Computed values

| Compound | Symmetry | System | Theory | Remark | Result | experiment |
|---|---|---|---|---|---|---|
| ordered SnSSe$_{0.5}$Te$_{0.5}$ | P3m1 | $\mathrm{Bi_{Te}}$ defect, -2% biaxial strain in the (0001) plane (indexed on the ordered cell), 1 in 4 | PBE+D3(BJ) | - | substitution energy E$_{sub}$ -0.13 eV | - |
| Hf3ZrS8 | P2/m | - | rev-vdW-DF2 | - | calculated minimum direct band gap 0.963 eV | - |
| In$_{2}$GaP$_{2}$Sb | P3m1 | - | PET-MAD-S 1.6 (machine-learned potential) | without LO-TO splitting | ω$_{max}$(Γ) 326 1/cm | - |
| ZnSiN$_{2}$ | R3m | $\mathrm{Ge_{N}}$ defect (next to 1 Si), -1.2% biaxial strain in the (0001) plane (indexed on the ordered cell), 1 in 14 | PBEsol | - | lattice parameter a 3.022 Å; length of lattice vector c 16.12 Å; avg. dopant–NN distance 2.219 Å; relative change in volume per atom 3.509 % | - |
| face-centered cubic Ag | - | - | PBEsol | - | Poisson's ratio (Voigt–Reuss–Hill average) 0.364; longitudinal acoustic velocity (polycrystalline average) 3.933 km s⁻¹; polycrystalline transverse sound velocity 1.817 km s⁻¹; Debye temperature from elastic constants 238.8 K | Poisson's ratio = 0.366 (300 K), longitudinal speed of sound = 3.65 km/s (polycrystal, 295 K), transverse speed of sound = 1.59 km/s (polycrystal, 293 K), Debye temperature = 210 K (calorimetric, from specific heat at very low temperatures) |
| ordered Ga$_{1.5}$Al$_{0.5}$NAs | Cmm2 | $\mathrm{V_{N}}^{×}$ defect, vs. pure elements, 32 atoms/cell | PET-OMAD-S (machine-learned potential) | - | formation energy E$_{f}$ 1.75 eV | - |
| TaWC | P3m1 | (11-20) surface, 6.1 Å film | r²SCAN | - | γ$_{surf}$ 3.66 J m⁻² | - |
| ordered AlAs$_{0.25}$P$_{0.5}$Sb$_{0.25}$ | Amm2 | - | PET-MAD-S 1.6 (machine-learned potential) | - | longitudinal acoustic velocity (polycrystalline average) 6.008 km s⁻¹; polycrystalline transverse sound velocity 3.423 km s⁻¹; Debye temperature from elastic constants 397.0 K | - |
| BaPbNb$_{2}$O$_{6}$ | Fm-3m | $\mathrm{H_{i}}^{×}$ defect, 30 atoms per supercell | PBE | - | N(E) within ~0.4 eV of E$_{F}$ 0.257 states/eV per atom | - |
| W2Co5Mo | Cmmm | - | PBEsol | - | V/N 12.0 Å³ per atom | - |
| TiGePTe$_{2}$ | R3m | two-dimensional structure, number of layers: 1 | PBE+D3(BJ) | doubtful | work function φ 4.84 eV | - |
| (10-10)-oriented wurtzite ZnO surface | - | film thickness 11.2 Å | HSE06@PBE | - | calculated minimum direct band gap 2.572 eV | bulk ZnO (hexagonal, P63mc): band gap = 3.35 eV |
| Si3C | R3m | (11-20) surface, 6.6 Å film | r²SCAN | - | γ$_{surf}$ 1.09 J m⁻² | - |
| (11-20)-oriented ordered Mg$_{0.5}$Zn$_{0.5}$S$_{0.75}$Se$_{0.25}$ surface | P3m1 | film thickness 7.9 Å | PBEsol | - | ionization potential 6.12 eV | - |
| La$_{4}$MnFeCo$_{2}$Si$_{4}$ | I-42m | - | PET-OMat-S (machine-learned potential) | - | bulk modulus B$_{0}$ 27 GPa | - |
| (100)-oriented Al$_{4}$N$_{3}$F$_{3}$ surface | C2 | film thickness 8.1 Å | PBE0@PBE | - | ionization potential 6.09 eV | - |
| K$_{2}$AgBi | Cmcm | - | MACE-MPA-0 (machine-learned potential) | - | G$_{VRH}$ 9.06 GPa; Young's modulus E in the Hill approximation 23.40 GPa; Poisson's ratio (Voigt–Reuss–Hill average) 0.291; longitudinal acoustic velocity (polycrystalline average) 2.622 km s⁻¹; polycrystalline transverse sound velocity 1.423 km s⁻¹; Debye temperature from elastic constants 142.3 K | - |
| (11-20)-oriented BaAu$_{2}$ surface | P6/mmm | film thickness 12.0 Å | LDA | - | work function φ 3.66 eV | - |
| alpha-MoB$_{2}$ | - | - | r²SCAN | - | lattice parameter a 3.019 Å; length of lattice vector c 3.328 Å | a = 3, c = 3.1 Å (hexagonal) |
| Li2PdAl | F-43m | neutral Li vacancy (next to 4 Al and 4 Li), 64-atom cell, from the pure elements | PBE | doubtful: it includes the strain energy of another functional's geometry | formation energy E$_{f}$ 0.64 eV | - |
| ordered AlTe$_{0.5}$Se$_{0.25}$S$_{0.25}$ | P3m1 | $\mathrm{Zn_{Al}}$ defect (site 2 of 4), 1 of 16 replaced | PBEsol | doubtful: it includes the strain energy of another functional's geometry | substitution energy E$_{sub}$ 0.73 eV | - |
| PbHgSeTe | P6$_{3}$mc | two-dimensional structure, number of layers: 1 | PBEsol+D3(BJ) | - | cleaving energy 0.59 J m⁻² | - |
| TaSnS$_{2}$Se$_{2}$ | Pm | - | PBE+D3(BJ) | - | lattice parameter a 5.809 Å; cell parameter along the b axis 3.588 Å; length of lattice vector c 6.623 Å | - |
| (110)-oriented ordered Ge$_{0.5}$Si$_{0.5}$O$_{2}$ surface | C222$_{1}$ | film thickness 10.2 Å | HSE06@PBE | - | electron affinity 3.90 eV | - |